DFT results

1. germanium selenide in I4/m, tetragonal: vdW-DF-C09 mean atomic volume 27.8 Å³/atom [experimental value: GeSe (Pnma): volume 22.91 Å³/atom (diffraction)]
2. C4Ti2V3 in C2/m, monoclinic, under an applied pressure of 12 GPa: hybrid DFT (HSE06) mean atomic volume 9.6 Å³/atom
3. Hg3SeSnTe3 in P4/mmm, tetragonal: OFR2 mean atomic volume 27.2 Å³/atom
4. ordered Sc0.75Al0.25N in I4/mmm, tetragonal, +1% (001) biaxial strain: vdW-DF-cx mean atomic volume 10.8 Å³/atom
5. Al3GaP2As2 in Amm2, +0.8% uniaxial strain along [100]: GFN1-xTB (tight binding) mean atomic volume 21.9 Å³/atom
6. Cd2MgS3 in P-3m1, trigonal: DFT (LDA) mean atomic volume 18.5 Å³/atom
7. GaPSSe3 in P1, triclinic: r2SCAN-L mean atomic volume 25.7 Å³/atom
8. CdI6Sr2 in P-31m, trigonal, under an applied pressure of 1.5 GPa: r2SCAN+D3(BJ) mean atomic volume 39.3 Å³/atom
9. D022 Pd3Ta in I4/mmm, tetragonal: SCAN mean atomic volume 15.0 Å³/atom [experimental value: volume 15.01 Å³/atom (diffraction)]
10. BaMnCoP2 in I-4m2: MS0 (remark: doubtful: a missing or small moment may come from starting with too little spin, or none) mean atomic volume 17.8 Å³/atom
11. As2Ga6P3Sb in Pmm2, orthorhombic: HSEsol mean atomic volume 21.9 Å³/atom
12. CTiV2 in Cmcm, orthorhombic: r2SCAN+SOC mean atomic volume 11.5 Å³/atom
13. Cu2RuW in I4/mmm, tetragonal: SOGGA mean atomic volume 12.9 Å³/atom
14. AsBaBrMg in P4/nmm, tetragonal, +2% (110) biaxial strain: DFT (PBEsol) mean atomic volume 29.2 Å³/atom
15. T2-MgAl2C2 in P-3m1: DFT (r2SCAN) mean atomic volume 11.4 Å³/atom [experimental value: volume 11.49 Å³/atom (298 K, diffraction)]
16. Nb4ZnC2P in P-6m2: DFT (r2SCAN) mean atomic volume 14.1 Å³/atom
17. BiMg2SbSr in P3m1, trigonal: DFT (r2SCAN) mean atomic volume 31.2 Å³/atom
18. SnGeSi4 in Cm: DFT (LDA) mean atomic volume 21.8 Å³/atom
19. Al7Ca2Cu in P4mm, tetragonal: SG4 mean atomic volume 19.5 Å³/atom
20. P3PbSbSn2Zn in P1, triclinic: PET-OMAD-S (machine-learned potential) mean atomic volume 26.6 Å³/atom
21. AsBiPSbTi4 in P2/m, monoclinic: hybrid DFT (HSE06) mean atomic volume 18.8 Å³/atom
22. ordered K0.75Na0.25CN in Fmm2, orthorhombic: DFT (PBEsol) mean atomic volume 20.5 Å³/atom
23. Hf8Rh2AgAu in I4/mmm: PET-MAD-S 1.6 (machine-learned potential) mean atomic volume 19.5 Å³/atom
24. CdSSe5Zn5 in Cm, monoclinic: rev-vdW-DF2 mean atomic volume 23.9 Å³/atom
25. Cu2Pd5Pt in I4/mmm, tetragonal: EAM (force field) mean atomic volume 14.0 Å³/atom
26. ordered VS1.25Te0.75 in P3m1, trigonal: r2SCAN+D3(BJ) mean atomic volume 20.6 Å³/atom
27. S4Se2Sn2Zr in P3m1, trigonal, under an applied pressure of 2 GPa: r2SCAN+D3(BJ) mean atomic volume 22.6 Å³/atom
28. CdHg2Zn2Se5 in R3m: DFT (PBEsol) mean atomic volume 26.0 Å³/atom
29. ordered BeTe0.75Se0.25 in Amm2, orthorhombic, +2% (010) biaxial strain: DFT (r2SCAN) mean atomic volume 22.8 Å³/atom
30. Ti2CSn in R-3m: DFT (r2SCAN) mean atomic volume 15.1 Å³/atom
31. ordered TiS0.5SeTe0.5 in P3m1, trigonal: r2SCAN+rVV10 mean atomic volume 23.0 Å³/atom
32. C2K2MgO6 in R-3m, rhombohedral: optB88-vdW mean atomic volume 12.1 Å³/atom